DFT results

| Formula | Symmetry | Case | Theory | Remark | Result | observed |
|---|---|---|---|---|---|---|
| ordered PbS$_{0.4}$Se$_{0.6}$ | I4/mmm, tetragonal | ε$_{biax}$ = +3% in the (001) plane, all other strains zero | AM05 | - | E(ε) − E(0) 20.46 meV atom⁻¹; average in-plane stress (σ$_{xx}$ + σ$_{yy}$)/2 (tensile > 0) 3.656 GPa | - |
| Cr-Al compound CrAl$_4$ | Im-3m, cubic | - | LDA | - | cell volume per atom 18 Å³/atom | - |
| Mg-Ta-Co compound MgTaCo$_2$ | P4/mmm, tetragonal | ε$_{biax}$ = +1.6% in the (001) plane, all other strains zero | PET-OMat-S (machine-learned potential) | - | lowest zone-centre optic mode frequency (negative when imaginary) 137.5 cm-1 | - |
| cesium lithium sulfide CsLiS | P-6m2, hexagonal | - | PET-OMAD-S (machine-learned potential) | - | formation energy -1.2 eV/atom | - |
| MgRb$_2$SiS$_4$ | I-42m, tetragonal | - | MACE-MPA-0 (machine-learned potential) | - | formation energy -1.1 eV/atom | - |
| yttrium orthoniobate | P2/c, monoclinic | - | r2SCAN | - | static dielectric constant ε$_0$ 17 | - |
| B1 aluminium phosphide | - | - | PBEsol | - | near-Fermi-level density of states (DOS, window half-width ≈ 0.2 eV) 0.333 states/eV per atom; average Fermi velocity 6.564 10⁵ m/s | - |
| Ba-Ca-Ga compound BaCaGa | P-1, triclinic | - | r2SCAN | - | lattice parameter a 3.931 Å; b lattice parameter 7.662 Å; c lattice constant 7.733 Å; D$_{calc}$ 3.789 g cm⁻³; mean nearest-neighbour distance 3.206 Å; avg. distance from Ga to its 11 NNs 3.411 Å | - |
| beryllium zinc sulfide BeZnS$_2$ | R3m, rhombohedral | ε$_{biax}$ = +1.6% in the (0001) plane, all other strains zero | PBEsol | - | E(ε) − E(0) 4.556 meV atom⁻¹; average in-plane stress (σ$_{xx}$ + σ$_{yy}$)/2 (tensile > 0) 3.048 GPa | - |
| ordered AlClI$_{1.5}$Br$_{0.5}$ | P1, triclinic | - | r²SCAN+D4 | - | calculated VBM–CBM gap 3.2 eV | - |
| chlorine monofluoride | P2$_1$/c, monoclinic | at 3 gigapascals | HSE06+D3 | - | lattice parameter a 6.054 Å; b lattice parameter 3.788 Å; c lattice constant 6.108 Å; D$_{calc}$ 2.663 g cm⁻³; mean nearest-neighbour distance 1.626 Å; distance from chlorine to the closest atom in its first coordination shell 1.626 Å | - |
| B2CS | I-42d | - | HSE06 | doubtful: it includes the strain energy of another functional's geometry | formation energy -0.2 eV/atom | - |
| ordered LiTlS$_{0.5}$Te$_{1.5}$ | C2, monoclinic | - | MACE-MPA-0 (machine-learned potential) | without LO-TO splitting | top zone-centre optical mode 343 cm-1 | - |
| B2 nickel monoaluminide | Pm-3m, cubic | [001]–[110] shear strain: +6.75% | PET-OMAD-S (machine-learned potential) | without LO-TO splitting | top zone-centre optical mode 349 cm-1 | - |
| ordered In$_{0.5}$Ga$_{0.5}$Se | P-1, triclinic | - | r2SCAN | - | effective mass of electrons 0.24 m_e | - |
| ordered K$_{0.75}$Rb$_{0.25}$TlS | P3m1, trigonal | - | LDA | - | cell volume per atom 30 Å³/atom | - |
| B5N4Sb | I-4 | - | r2SCAN | - | elastic tensor component C$_{13}$ 125.8 GPa; elastic tensor component C$_{33}$ 497.8 GPa; elastic tensor component C$_{44}$ 227.9 GPa; polycrystalline Poisson's ratio ν (Hill average) 0.170; empirical Vickers hardness estimate 28.34 GPa; longitudinal wave speed c$_L$ in a polycrystal 9.922 km s⁻¹ | - |
| iridium palladium silicide IrPdSi$_2$ | Pmn2$_1$, orthorhombic | - | PBEsol | - | cell volume per atom 14 Å³/atom | - |
| SrBa$_2$H$_3$O$_3$Br$_3$ | R3, rhombohedral | +1% axial strain in the [11-20] direction | r2SCAN | - | static dielectric constant ε$_0$ 9 | - |
| yttrium aluminum silicide Y$_2$AlSi$_2$ | Immm, orthorhombic | - | PET-OMAD-S (machine-learned potential) | - | cell volume per atom 20 Å³/atom | volume 20.17 Å³/atom (diffraction) |
| tantalum(V) oxide | Pmmn, orthorhombic | -1% axial strain in the [001] direction | PBEsol | - | frequency of the highest optical mode at Γ in the computed cell 992.0 cm-1; E(ε) − E(0) 2.040 meV atom⁻¹; uniaxial stress σ (positive in tension) -5.714 GPa | - |
| Ga$_3$Al$_4$P$_6$Bi | R3m, rhombohedral | - | PBEsol | - | near-Fermi-level density of states (DOS, window half-width ≈ 0.4 eV) 0.108 states/eV per atom; isotropic shear modulus μ (Hill approximation) 31.17 GPa; E$_{Hill}$ 82.31 GPa; elastic tensor component C$_{11}$ 125.1 GPa; elastic tensor component C$_{12}$ 48.44 GPa; elastic tensor component C$_{13}$ 50.01 GPa | - |
| SnCs$_2$Cl$_4$I$_2$ | I4/mmm, tetragonal | - | PBEsol | - | formation energy -1.4 eV/atom | - |
| NbAgCo4 | F-43m | - | TM | doubtful | magnetization M 0.7 Bohr magnetons per atom | - |
| zirconium tantalum vanadium germanide Zr$_3$TaV$_4$Ge$_4$ | I4mm, tetragonal | - | HSE06 | - | calculated VBM–CBM gap 0.0 eV | - |
| Zn$_2$HgSeTe$_2$ | Imm2, orthorhombic | - | HSE06 | - | lattice parameter a 4.330 Å; b lattice parameter 4.354 Å; c lattice constant 18.48 Å; D$_{calc}$ 6.346 g cm⁻³; mean nearest-neighbour distance 2.617 Å; distance from mercury to the closest atom in its first coordination shell 2.687 Å | - |
| cadmium metagermanate | R-3c, rhombohedral | - | PBEsol | - | isotropic aggregate V$_S$ 3.546 km s⁻¹; θ$_D$ from the mean sound velocity 539.9 K | CdGeO3 (garnet): transverse speed of sound 2.95 km/s (polycrystal, sample density 6.50 g/cm3) |
| BaRh3Ga2 | P6/mmm | - | r2SCAN | - | ρ$_{0λ}$ along c 6.998 10⁻¹⁶ Ω m² | - |
| Pd-Rh-In compound Pd$_2$RhIn$_3$ | P-3m1, trigonal | - | HSE12s | - | lowest zone-centre optic mode frequency (negative when imaginary) 72.97 cm-1 | - |
| tetragonal CHN | - | - | LDA | - | lowest zone-centre optic mode frequency (negative when imaginary) 269.7 cm-1 | - |
| lithium strontium phosphide LiSrP | P4/nmm, tetragonal | - | r2SCAN | - | formation energy -1.2 eV/atom | - |
| Ca-Y-Pd-Au compound CaYPd$_6$Au$_4$ | Immm, orthorhombic | - | MS-PBEl | - | formation energy -0.5 eV/atom | - |